B4N3P [Amm2], neutral antisite phosphorus on the boron sublattice (next to 2 N), cell size N_atoms = 64 by r2SCAN+rVV10 => calculated width of the largest electronic gap close to EF 0.654 eV, calculated HOMO-LUMO gap 0.654 eV
Ag2F7MgSc [Imm2], fluorine-site bromine (site 1 of 6), 1/28 substitution by LDA => calculated width of the largest electronic gap close to EF 1.532 eV, calculated HOMO-LUMO gap 1.532 eV
post-perovskite GeMgO3, germanium-site indium, In doping level: 16.7% by HSE12s (remark: doubtful: differences from other cells or methods may come from unequal k-meshes, smearings or other settings) => calculated width of the largest electronic gap close to EF 3.411 eV, calculated HOMO-LUMO gap 0.361 eV [lab value: undoped GeMgO3 (Pbca): optical gap 5.68 eV (polycrystal, 295 K, diffuse reflectance)]
stannite-type CuInMn2Se4, manganese-site chromium, 1/8 substitution by r²SCAN => calculated width of the largest electronic gap close to EF 0.339 eV, calculated HOMO-LUMO gap 0.304 eV
Cd2HgSe2Te [Imm2] by HSE06 => calculated width of the largest electronic gap close to EF 0.712 eV, calculated HOMO-LUMO gap 0.712 eV
F7HK2Ti [P21/m], titanium-site bismuth, 1/4 substitution by HSE06 => calculated width of the largest electronic gap close to EF 2.980 eV, calculated HOMO-LUMO gap 1.692 eV, net μ_spin per cell 1 μB, largest on-site spin moment 0.187 μB
Al3As3In4P4 [Cm], phosphorus-site germanium (site 3 of 4), 1/12 substitution by r2SCAN+rVV10 => calculated width of the largest electronic gap close to EF 1.093 eV, calculated HOMO-LUMO gap 0.000 eV
Al5Ga2N7 [R3m], nitrogen-site carbon (site 1 of 7), C doping level: 14.3% by HSE06 (remark: doubtful) => calculated width of the largest electronic gap close to EF 1.825 eV, net μ_spin per cell 0.120 μB, largest on-site spin moment 0.067 μB
MgH6Cu3O6Cl2 [P-3m1], P substituting for O, 1 in 18 by HSEsol => calculated width of the largest electronic gap close to EF 1.815 eV, calculated HOMO-LUMO gap 1.815 eV, net μ_spin per cell 8 μB, largest on-site spin moment 0.766 μB
kesterite Cu2GeS4Zn [I-4], zinc-site tungsten, 1/4 substitution by HSE06 => calculated width of the largest electronic gap close to EF 0.656 eV, calculated HOMO-LUMO gap 0.420 eV, net μ_spin per cell 0.000 μB, largest on-site spin moment 0.000 μB [lab value: undoped Cu2GeS4Zn (I-4): band gap 2.25 eV (single crystal, spectroscopic ellipsometry at room temperature)]
FeLiO4Si [Pc], lithium-site zinc, 1/4 substitution by HSE06 => calculated width of the largest electronic gap close to EF 2.005 eV, calculated HOMO-LUMO gap 0.264 eV, net μ_spin per cell 19 μB, largest on-site spin moment 4.021 μB
YNbO4 [P2/c] by HSEsol => calculated width of the largest electronic gap close to EF 5.008 eV, calculated HOMO-LUMO gap 5.008 eV [lab value: YNbO4 (C2/c): band gap 4.1 eV]
orthorhombic CaZrO3 [Pnma], Si substituting for O (3-fold site), 1 in 24 by HSE06 => calculated width of the largest electronic gap close to EF 2.276 eV, calculated HOMO-LUMO gap 1.404 eV, net μ_spin per cell 2 μB
SrCa2CuF8 [P-1], neutral H interstitial, 36-atom cell by LDA+U => calculated width of the largest electronic gap close to EF 2.803 eV, calculated HOMO-LUMO gap 0.000 eV
BaBiBrCa [R-3m] by mBEEF => calculated width of the largest electronic gap close to EF 2.234 eV, calculated HOMO-LUMO gap 2.234 eV
Rb2B2Se7 [P-1], Al substituting for B, 1 in 8 by DSH => calculated width of the largest electronic gap close to EF 3.702 eV, calculated HOMO-LUMO gap 3.702 eV
BiCl6Li2Rb [R-3], bismuth-site lead, 1/4 substitution by B1WC => calculated width of the largest electronic gap close to EF 3.168 eV, calculated HOMO-LUMO gap 1.085 eV, net μ_spin per cell 1 μB, largest on-site spin moment 0.236 μB
FHNiO [R3m], nickel-site bismuth, 1/7 substitution by DSH => calculated width of the largest electronic gap close to EF 5.268 eV, calculated HOMO-LUMO gap 1.413 eV, net μ_spin per cell 11 μB, largest on-site spin moment 1.833 μB
I3NbSe [C2/c], selenium-site phosphorus, 1/8 substitution by r2SCAN+D3(BJ) => calculated width of the largest electronic gap close to EF 0.489 eV, calculated HOMO-LUMO gap 0.489 eV
Gd2O7Si2 [C2/m], neutral oxygen-site vacancy (site 3 of 3), cell size N_atoms = 33 by HSE06 => calculated width of the largest electronic gap close to EF 3.944 eV, calculated HOMO-LUMO gap 3.944 eV, net μ_spin per cell 42 μB, largest on-site spin moment 6.929 μB
La2MoO6 [I41/acd] by DD-PBE0 => calculated width of the largest electronic gap close to EF 4.651 eV, calculated HOMO-LUMO gap 4.651 eV [lab value: optical gap 3.65 eV (at an unstated temperature, by reflection spectroscopy, on a powder)]
Pb6SSe2Te3 [P3m1] by HSE06 => calculated width of the largest electronic gap close to EF 0.826 eV, calculated HOMO-LUMO gap 0.826 eV
O5Ta2 [Pmmn], tantalum-site manganese, Mn doping level: 12.5% by HSE06 => calculated width of the largest electronic gap close to EF 2.033 eV, calculated HOMO-LUMO gap 2.033 eV, net μ_spin per cell 2 μB, largest on-site spin moment 2.631 μB [lab value: O5Ta2 (phase not stated): band gap 4.0 eV (n-type)]
Pb7SSe5Te [Cm], neutral selenium-site vacancy (site 1 of 5), cell size N_atoms = 42 by PBEsol => calculated width of the largest electronic gap close to EF 0.213 eV, calculated HOMO-LUMO gap 0.213 eV